First-principles data

Compound; Space group; Case; Method; Remark; Result; experiment
orthorhombic Cr2Se2S; No. 33; -; r2SCAN+rVV10; -; bulk modulus B 97 GPa; -
monoclinic Zn4O2NF; No. 11; -; DFT (r2SCAN); -; bulk modulus B 110 GPa; -
hexagonal Sc3Co3SnGe2; No. 189; -; DFT (r2SCAN); -; V/N 16.4 A^3/atom; -
triclinic GaZr2MoN5; No. 1; nonmagnetic calculation; DFT (r2SCAN); -; heat of formation -1.18 eV per atom; -
monoclinic Sr2InGaO5; No. 14; -; DFT (r2SCAN); -; heat of formation -2.49 eV per atom; -
orthorhombic AgInO(AsO4); No. 62; -; r2SCAN+rVV10; -; "ρ_calc 5.80 g/cm³; signed distance to the hull of all other phases (positive above) 54 meV atom⁻¹; cohesive energy (E_coh) 4.14 eV per atom"; -
monoclinic Cu3WSe5; No. 8; -; r2SCAN+rVV10; -; heat of formation -0.28 eV per atom; -
monoclinic IrTa2O7; No. 14; -; r2SCAN+rVV10; -; heat of formation -2.47 eV per atom; -
cubic Cs16Ni7MnF48; No. 225; -; r2SCAN+U; the magnetic order is undecided; magnetization M 0.04 μ_B/atom; -
hexagonal YCoSi; No. 194; -; DFT (r2SCAN); -; "maximum atomic magnetic moment μ_max 0.34 μ_B; magnetic polarization J 0.00 T; magnitude of the spin polarisation of the Fermi-level density of states 0.00 %; energy advantage of parallel spin alignment over the best alternative arrangement -6 meV per magnetic atom"; -
triclinic Bi2GeS5; No. 2; -; r2SCAN+rVV10; -; heat of formation -0.40 eV per atom; -
tetragonal Mn5Ga2O8; No. 121; -; r2SCAN+U; -; V/N 13.4 A^3/atom; -
orthorhombic BaHfSe3; No. 62; (1 1 1) facet; r2SCAN+rVV10; -; surface energy 0.68 J m-2; -
monoclinic Cd6GaCr16GeAsS31; No. 8; (1 1 0) facet; DFT (r2SCAN); may be polar; surface energy 0.78 J m-2; -
hexagonal VNiB; No. 189; -; DFT (r2SCAN); -; V/N 9.4 A^3/atom; -
tetragonal CoGaNbO6; No. 102; -; r2SCAN+U; -; V/N 10.1 A^3/atom; -
triclinic Ba2SrFeN3; No. 2; -; DFT (r2SCAN); -; "maximum atomic magnetic moment μ_max 1.52 μ_B; magnetic polarization J 0.00 T; energy advantage of parallel spin alignment over the best alternative arrangement -38 meV per magnetic atom"; -
trigonal Ta2Re2OsIn; No. 164; -; DFT (r2SCAN); -; heat of formation -0.14 eV per atom; -
orthorhombic InW2N5; No. 55; -; DFT (r2SCAN); -; magnetization M 0.00 μ_B/atom; -
monoclinic AgAuIn3AsTe4; No. 5; -; r2SCAN+rVV10; -; magnetization M 0.00 μ_B/atom; -
rhombohedral V3Mn; No. 166; -; DFT (r2SCAN); -; "modulus of rigidity (G) 91 GPa; Young's modulus of elasticity 211 GPa"; -
orthorhombic K3PdO2; No. 62; -; DFT (r2SCAN); -; magnetization M 0.00 μ_B/atom; -
orthorhombic Ta12Mn12C5; No. 44; -; DFT (r2SCAN); -; V/N 13.7 A^3/atom; -
tellurobismuthite (bismuth telluride); -; -; r2SCAN+rVV10; -; bulk modulus B 29 GPa; bulk modulus = 28.1 GPa (powder, equation-of-state fit below 3.2 GPa)
monoclinic ordered Hg0.5Cd0.5O; No. 12; -; hybrid DFT (HSE06); -; calculated smallest valence-to-conduction band separation at the same k-point 1.99 eV; -
monoclinic YSbSe4; No. 14; -; r2SCAN+rVV10; -; heat of formation -0.98 eV per atom; -
orthorhombic GeTaO4; No. 59; -; DFT (r2SCAN); -; calculated smallest valence-to-conduction band separation at the same k-point 3.46 eV; -
orthorhombic TaPd2Ge3; No. 26; -; DFT (r2SCAN); -; V/N 16.3 A^3/atom; -
tetragonal lithium manganese(III) oxide (LiMnO2); No. 88; -; r2SCAN+U; -; bulk modulus B 112 GPa; -
trigonal CoNi; No. 164; double counting: fixed, bands: pbesol, kelvin: 600; PBEsol+DMFT at 600 K with a fixed double counting; -; proportion of states on the magnetic ions at the poorer edge of the DMFT band gap, defined as 0 if the gap is absent or set by a broad band 0.00 %; -
monoclinic VN2O7; No. 12; -; r2SCAN+U+rVV10; -; "ρ_calc 2.53 g/cm³; signed distance to the hull of all other phases (positive above) 15 meV atom⁻¹"; -
rhombohedral Ti3Nb2Mn5; No. 160; -; DFT (r2SCAN); -; "maximum atomic magnetic moment μ_max 3.69 μ_B; magnetic polarization J 0.00 T; magnitude of the spin polarisation of the Fermi-level density of states 0.00 %; energy advantage of parallel spin alignment over the best alternative arrangement -100.3 meV per magnetic atom"; -